Within GAM, a neutral O interstitial in MgSc2Zn (space group P4/mmm) (32-atom cell, from the pure elements) (remark: doubtful: it includes the strain energy of another functional's geometry) is found to have an E$_{f}$ of -3.82 eV.
Within DFT (PBEsol), neutral H in an interstitial position in GeSi$_{13}$ (space group R3, rhombohedral) (28-atom simulation cell, Si-rich chemical potentials) is found to have an E$_{f}$ of 1.35 eV.
the CGe$_{4}$Sn$_{3}$(11-20) surface (space group P3m1, trigonal) (thickness t = 4.0 Å) was studied in DFT (PBEsol), where its electronic DOS in a window of about ±0.2 eV centered on the Fermi energy equals 0.431 states/eV per atom.
CoNi$_{2}$Ta (space group I-4m2, tetragonal) was studied in SevenNet-l3i5 (machine-learned potential), where its ΔH$_{f}$ equals -0.32 eV atom⁻¹.
Within r2SCAN+D3(BJ), PtSe$_{6}$SnTi (space group P312, trigonal) is found to have a ΔH$_{f}$ of -0.66 eV atom⁻¹.
Ga$_{6}$Sn (space group P4/nbm, tetragonal) was studied in MACE-MPA-0 (machine-learned potential), where its ΔH$_{f}$ equals 0.01 eV atom⁻¹.
Within HISS, LiO$_{8}$Sb$_{3}$ (space group P2$_{1}$/c, monoclinic) is found to have a calculated largest spacing between adjacent energy levels near the Fermi level of 4.075 eV and a calculated highest occupied to lowest unoccupied eigenvalue gap of 4.075 eV.
A sheet of InSb$_{2}$Te$_{4}$ (space group R-3m, rhombohedral) (2-layer slab) was studied in MS-PBEl, where its vacuum work function equals 4.48 eV.
La substituting for Y (site 2 of 2) in Y2GeMoO8 (space group I-4) (25% La) was studied in optB88-vdW, where its calculated largest spacing between adjacent energy levels near the Fermi level equals 2.423 eV and its calculated highest occupied to lowest unoccupied eigenvalue gap equals 2.423 eV.
A Rh-for-Ga substitution in GaInO$_{4}$Zn (space group R3m, rhombohedral) (1 out of 4) was studied in MS1, where its net spin magnetic moment per cell equals 2.001 μB and its maximum spin magnetic moment on a single atom equals 1.443 μB.
Within MS-B86bl, Ba3ZrTi2O9 (space group Amm2) is found to have a calculated largest spacing between adjacent energy levels near the Fermi level of 2.986 eV and a calculated highest occupied to lowest unoccupied eigenvalue gap of 2.986 eV.
Experimentally, BaZr0.5Sn0.5O3 (alloy, Pm-3m) has a band gap of 4.2 eV (UV-vis diffuse reflectance at room temperature). Within hybrid DFT (HSE06), Ba2ZrSnO6 (space group Fm-3m) is found to have a calculated largest spacing between adjacent energy levels near the Fermi level of 5.931 eV and a calculated highest occupied to lowest unoccupied eigenvalue gap of 5.931 eV.
A neutral Al-on-Si antisite in Al$_{6}$CoSi$_{2}$ (space group P31m, trigonal) (27-atom supercell, referenced to the pure elements) was studied in hybrid DFT (HSE06) (remark: doubtful: it includes the strain energy of another functional's geometry), where its E$_{f}$ equals 0.42 eV.
Within EAM (force field), PdTiZr (space group P4/nmm, tetragonal) (remark: doubtful: it relaxed to a cell whose proportions differ from the given one's by over 8%) is found to have a compression modulus of 132 GPa.
An In-for-Ge substitution in Al$_{4}$GePt$_{3}$Sr$_{2}$ (space group P-4m2, tetragonal) (1 out of 4) was studied in DFT (r2SCAN), where its unit cell dimension a equals 4.396 Å, its lattice parameter c equals 10.44 Å, its average bond length at the dopant site (4 nearest neighbors) equals 2.706 Å and its atomic volume change ΔΩ/Ω$_{0}$ equals 1.006 %.
A Ge-for-As substitution (site 2 of 2) in a sheet of As$_{2}$O$_{3}$ (1 out of 8) was studied in hybrid DFT (HSE06) (remark: doubtful), where its ionization energy equals 6.47 eV.